First-principles data

Rb4La4Ta7ReO28 in Cm, (010) facet by r2SCAN meta-GGA (remark: perhaps lowered by a distortion) => surface energy 1.20 J/m²
ZnGeP2 in P-4m2 by r2SCAN+rVV10 => formation energy -0.25 eV per atom [observed: ZnGeP2 (I-42d): formation enthalpy -96.7 kJ/mol]
Fe7Rh2Ga in P4/mmm by DFT (PBEsol) => density 9.33 g/cm³, energy above competing phases 46 meV/atom, states at Fermi level 0.86 per eV per atom
TiO(SeO4) in P4/n, (101) facet by r2SCAN+U+rVV10 => surface energy 0.71 J/m²
In3Te2 in P-3m1 by r2SCAN+rVV10 => formation energy -0.22 eV per atom
CsCu3Co4Mn2O12 in C2/m by r2SCAN+U => density 5.35 g/cm³, energy above competing phases 18 meV/atom
cubic BaSnO3 in Pm-3m by r2SCAN meta-GGA => volume 14.1 Å³ per atom [observed: volume 13.87 Å³/atom (diffraction)]
LaAcAl2O6 in Fm-3m by HSE06 hybrid DFT => computed least direct gap 5.18 eV
CsPt2Ge2 in Imma, face: (0 0 1) by r2SCAN meta-GGA => surface energy of the lowest termination of (001) 0.20 J/m²
Sr3Ca3CuNi4O15 in R3 by r2SCAN meta-GGA (remark: the magnetic order is undecided) => largest atomic moment 1.89 μB, magnetisation 0.00 T, lead of parallel spins over the best other order -5 meV per magnetic atom
UO2(SeO3) in P21/m by r2SCAN+D4 => volume 15.1 Å³ per atom [observed: volume 15.22 Å³/atom (diffraction)]
NbCoSn in F-43m, (110) facet, without spin polarization by r2SCAN meta-GGA => work function 4.41 eV
LaYB2O6 in P-1 by an estimate of Ce³⁺'s light (PBEsol ΔSCF and a learned potential's force constants, scaled to measurement) => estimated energy of Ce³⁺'s 5d-4f emission 3.30 eV
Zr9N11 in Cm, no spin by r2SCAN meta-GGA => volume 14.3 Å³ per atom
Ag2Au3Sc5O10 in C2/m, nitrogen replacing oxygen by r2SCAN, against HSE06's band edges => defect's deepest level, from the nearer band edge 0.68 eV, dopant acceptor level above the valence-band top 0.68 eV
InSBr in R3m by HSE06+D3 => static dielectric constant 12.2
Tl2Zr4N3 in R-3m by r2SCAN meta-GGA => formation energy -1.32 eV per atom
Nd2Fe9Al8 in R-3m by r2SCAN meta-GGA (remark: 4f moments left out; the magnetic order is undecided) => largest atomic moment 2.50 μB, magnetisation 0.77 T, size of the spin polarisation at Fermi level 5 %, lead of parallel spins over the best other order 0.0 meV per magnetic atom
Hf2HSe in P4/nmm by r2SCAN+rVV10 => net magnetic moment 0.00 μB per atom
Ba3Pt7Au8 in P-62m, (30-31) facet by r2SCAN meta-GGA => surface energy 1.13 J/m²
Zr3N2 in R-3c, (10-10) facet by r2SCAN meta-GGA => surface energy 2.29 J/m²
LiCaZnAlO4 in I-4 by r2SCAN meta-GGA => bulk modulus 93 GPa
In14N9 in I-4m2 by r2SCAN+rVV10 => density 6.94 g/cm³, cohesive energy 3.57 eV/atom, states at Fermi level 0.106 per eV per atom
Ba3Ca4H12Br2 in P-6 by HSE06 hybrid DFT => computed least direct gap 4.24 eV, computed band gap with spin-orbit coupling 4.09 eV